Within revPBE0, Zr<sub>2</sub>Lu<sub>2</sub>Se<sub>7</sub> [Fd-3m] is found to have a calculated bandgap energy of 1.50 eV.
ordered CsCl<sub>0.25</sub>Br<sub>0.75</sub> [Pm-3m] (on the lattice of Fr4ClBr3) was studied in LDA, where its calculated bandgap energy equals 3.90 eV.
CuIrTa [Imm2] was studied in PBEsol, where its calculated bandgap energy equals 0.00 eV.
Experiment gives unstrained Ga2O3 (beta, monoclinic, C2/m) a band gap of 4.6 eV (powder, 300 K, diffuse reflectance). Within WC, beta-gallium(III) oxide [C2/m] (+2.4% biaxial strain in the (100) plane) is found to have a calculated bandgap energy of 2.01 eV.
Within PBEsol, WN (tungsten mononitride) [Pm-3m] (-2% biaxial strain in the (001) plane) is found to have a calculated bandgap energy of 0.00 eV.
As measured, unstrained Sb (amorphous) has a band gap of 0.1 eV. Within HSE12, rhombohedral Sb [R-3m] (+0.5% biaxial strain in the (11-20) plane) is found to have a calculated bandgap energy of 0.00 eV.
Within HSE06, Pb<sub>2</sub>NaKBr<sub>6</sub> [R3] (+2.4% uniaxial strain along [1-100]) is found to have a calculated bandgap energy of 3.50 eV.
AlGa<sub>2</sub>ZnBa [I-4m2] (-2% uniaxial strain along [001]) was studied in HSE03+SOC, where its calculated bandgap energy equals 0.00 eV.
Within PBEsol, Ge<sub>3</sub>SeTe<sub>2</sub> [P3m1] (+1.2% biaxial strain in the (0001) plane) is found to have a calculated bandgap energy of 0.44 eV.
Within r2SCAN, ordered GaP<sub>0.5</sub>Sb<sub>0.5</sub> [R3m] (-1.2% biaxial strain in the (0001) plane) is found to have a calculated bandgap energy of 0.00 eV.
Within vdW-DF2, Ge<sub>4</sub>RuP<sub>4</sub> [P1] (-3% biaxial strain in the (001) plane) is found to have a calculated bandgap energy of 1.22 eV.
MnFeCaP<sub>2</sub> [I-4m2] was studied in PBEsol+DMFT, where its calculated bandgap energy equals 0.00 eV.
InPd<sub>2</sub>Mg<sub>3</sub> [P4/mmm] was studied in HSE06, where its calculated bandgap energy equals 0.00 eV.
Within HSE06, AlB<sub>3</sub>P<sub>4</sub> [R3m] is found to have a calculated bandgap energy of 0.61 eV.
Within PBEsol, Co4Pd [Immm] is found to have a calculated bandgap energy of 0.00 eV.
Within PBEsol, VP2 [C2/m] is found to have a calculated bandgap energy of 0.00 eV.